First-principles data

VMnGa (I4mm) / DFT (LDA) / minimum optical phonon frequency ω_min at the Γ point (imaginary modes negative) 195.9 cm-1
W2S (P4/nmm), at the lattice parameters of Nb2S / optB88-vdW / density of states N(E) averaged over approximately E_F ± 0.2 eV 0.903 states/eV per atom
ordered HgSe0.125Te0.875 (P-42m) / PET-MAD-S 1.6 (machine-learned potential) / elastic stiffness c44 18.48 GPa / VRH Poisson's ratio 0.371 / longitudinal sound velocity v_l (polycrystalline) 2.648 km/s / aggregate shear-wave velocity V_S 1.198 km/s / Debye temperature from elastic wave velocities 123.2 K
WRh3 (I4/mmm), under an applied pressure of 5 GPa / DFT (r2SCAN) / minimum optical phonon frequency ω_min at the Γ point (imaginary modes negative) 123.9 cm-1
EuVNiAs2 (I-4m2) / PBEsol+SOC / calculated energy band gap 0.00 eV
AlHfZn (I4mm) / DFT (r2SCAN) / bulk resistivity at room temperature 17.9 micro-ohm cm
SrCu2SiSSe3 (P1) / hybrid DFT (HSE06) / calculated energy band gap 2.30 eV
RbScF2BrCl (I4/mmm) / hybrid DFT (HSE06) / K_0 41 GPa
ilmenite-type CaSnO3, +2% equibiaxial strain in (0001), other strain components zero / DFT (PBEsol) / low-frequency dielectric constant 12.1; vs experiment: unstrained CaSnO3 (Pnma): static permittivity 14 (ceramic)
AgSnGaF6 (P3), -3% biaxial strain parallel to (0001) / BEEF-vdW / calculated direct gap E_g,dir 3.946 eV
Zr3C2 (P-3m1) / PET-MAD-S 1.6 (machine-learned potential) / formation energy from the elements -0.88 eV atom⁻¹
Zr2FeZn3 (R-3m) / PBEsol+SOC / net magnetization 0.00 μB per atom
Cs4SeTe (P4/mmm) / DFT (PBEsol) / calculated direct gap E_g,dir 1.834 eV
AlSCl (P3m1), +1% uniaxial strain along [1-100] / PET-OMAD-S+D3(BJ) (machine-learned potential) / mean atomic volume 22.1 Å^3/atom
Sc2In2AlN5 (R-3m), at 3 GPa / optB88-vdW / mean atomic volume 11.5 Å^3/atom
chalcopyrite AgAlTe2, +0.8% biaxial strain parallel to (110) / DFT (r2SCAN) / lattice parameter a 6.378 Å / lattice constant c 12.19 Å / crystal density 5.223 g/cm^3 / mean nearest-neighbour distance 2.680 Å / minimum distance from Al to its nearest neighbors 2.639 Å / maximum distance from Al to its first-shell neighbors 2.645 Å; vs experiment: unstrained AgAlTe2 (chalcopyrite, I-42d): a = 6.309, c = 11.85 Å (298 K)
CaSrSTe (R3m) / optPBE-vdW / minimum optical phonon frequency ω_min at the Γ point (imaginary modes negative) 102.3 cm-1
4H-SiC, +3% biaxial strain parallel to (10-10) / hybrid DFT (HSE06) / calculated energy band gap 2.75 eV; vs experiment: unstrained SiC (4H, P63mc): band gap 3.2 eV (scanning tunnelling spectroscopy)
Li2TeIBr5 (Cm), uniaxial strain ε = -2% along [100] / PBEsol+D3(BJ) / ΔE vs. the undeformed cell 1.389 meV per atom / σ_uniaxial (tensile > 0) -0.816 GPa
WPtRh (P4/nmm), at the lattice parameters of WPtCu / DFT (r2SCAN) / minimum optical phonon frequency ω_min at the Γ point (imaginary modes negative) 53.03 cm-1
Be5CdTe6 (P31m) / optPBE-vdW / formation energy from the elements -0.38 eV atom⁻¹
Cu2MnSiSe2Te2 (Fmm2) / PET-OMat-S+D3(BJ) (machine-learned potential) / minimum optical phonon frequency ω_min at the Γ point (imaginary modes negative) 38.04 cm-1
Ca2AsH (P-3m1) / PET-MAD-S 1.6 (machine-learned potential) (remark: without LO-TO splitting) / ω_max(Γ) 519 cm-1
CsKZrF6 (P312) / HSE06+BSE / binding energy E_b of the lowest-energy direct exciton 3.837 eV / E_opt (first bright exciton) 6.059 eV / refractive index at 589 nm including excitonic effects 1.475